| compound | symmetry | system | observed | theory | result |
|---|---|---|---|---|---|
| tetragonal ZrW₂ | I4₁/amd | -2.4% biaxial strain in the (001) plane | - | PBE | a 5.283 Å; cell parameter along the c axis 7.856 Å |
| rhombohedral ordered Ge₀.₂₅Si₀.₇₅ | R3m | In substitutional on Si (In_Si) (next to 3 Ge and 1 Si), +1.5% (0001) biaxial strain ({111} of the parent cubic lattice), 1 out of 21 replaced | - | PBE | a 3.978 Å; cell parameter along the c axis 19.34 Å; mean distance between the dopant and its 4 nearest neighbours 2.591 Å; relative change in volume per atom 1.327 % |
| Cu3Au-type TiPt₃ | - | - | a = 3.916 Å (L1_2) | PBEsol | a 3.898 Å; density 17.75 g cm⁻³; mean distance to the closest neighbouring atom 2.756 Å; minimum atomic pair distance r_min 2.756 Å |
| V₄AlC₃ MAX phase | P6₃/mmc | - | a = 2.93, c = 22.74 Å | PBE | a 2.920 Å; cell parameter along the c axis 22.78 Å |
| monoclinic HfZrS₃Se | Pm | P substitutional on S (P_S) (site 3 of 3), 1 of 12 replaced | - | PBE+D3(BJ) | a 5.793 Å; b 3.638 Å; cell parameter along the c axis 6.297 Å; mean distance between the dopant and its 3 nearest neighbours 2.557 Å; relative change in volume per atom -1.215 % |
| monoclinic PtNi₇ | C2/m | Pd substitutional on Ni (Pd_Ni) (site 4 of 4), 3.57% Pd doping | - | PBEsol | a 8.704 Å; b 5.027 Å; cell parameter along the c axis 4.344 Å; mean distance between the dopant and its 12 nearest neighbours 2.557 Å; relative change in volume per atom 1.267 % |
| B1 yttrium mononitride | - | - | a = 4.894 Å (powder), density = 5.9 g/cm³ (cubic, theoretical (fully dense) density) | PBE | a 4.905 Å; density 5.793 g cm⁻³; mean distance to the closest neighbouring atom 2.452 Å; minimum atomic pair distance r_min 2.452 Å |
| rhombohedral ordered ZnS₀.₅Se₀.₅ | R3m | - | - | PBE | a 3.953 Å; cell parameter along the c axis 19.39 Å; density 4.592 g cm⁻³; mean distance to the closest neighbouring atom 2.390 Å; minimum atomic pair distance r_min 2.356 Å |
| rhombohedral HfNbCN | R3m | S substitutional on N (S_N), 1 of 7 replaced | - | r2SCAN | a 3.217 Å; cell parameter along the c axis 15.91 Å; mean distance between the dopant and its 6 nearest neighbours 2.473 Å; relative change in volume per atom 3.568 % |
| tetragonal iridium dioxide | P4₂/mnm | - | a = 4.49, c = 3.14 Å (rutile) | PBEsol | a 4.485 Å; cell parameter along the c axis 3.165 Å |
| trigonal Ga₃NPAs | P3m1 | Se substitutional on As (Se_As), 1 of 4 replaced | - | PBEsol | a 3.707 Å; cell parameter along the c axis 9.130 Å; mean distance between the dopant and its 4 nearest neighbours 2.477 Å; relative change in volume per atom 1.141 % |
| orthorhombic NbW₂Mo | Pmmm | Ta substitutional on Nb (Ta_Nb), 25% Ta doping | - | PBEsol | a 3.174 Å; b 4.471 Å; cell parameter along the c axis 4.502 Å; mean distance between the dopant and its 8 nearest neighbours 2.750 Å; relative change in volume per atom -0.029 % |
| trigonal LiAg₂ | P3̄m1 | Ga substitutional on Li (Ga_Li), 1 of 9 replaced | - | PBE | a 2.931 Å; cell parameter along the c axis 6.856 Å; mean distance between the dopant and its 12 nearest neighbours 2.837 Å; relative change in volume per atom -0.001 % |
| tetragonal CsCd₄As₃ | P4/mmm | Ba substitutional on Cs (Ba_Cs), 1 of 4 replaced | - | r2SCAN | a 4.558 Å; cell parameter along the c axis 10.57 Å; mean distance between the dopant and its 20 nearest neighbours 4.125 Å; relative change in volume per atom -2.733 % |
| orthorhombic In₂AlAs₂Sb | Imm2 | - | - | PBEsol | a 4.284 Å; b 4.317 Å; cell parameter along the c axis 18.33 Å |
| orthorhombic silver copper sulfide | Pnma | Cd substitutional on Cu (Cd_Cu), 12.5% Cd doping | - | PBE | a 8.683 Å; b 4.031 Å; cell parameter along the c axis 6.671 Å; mean distance between the dopant and its 3 nearest neighbours 2.593 Å; relative change in volume per atom 4.515 % |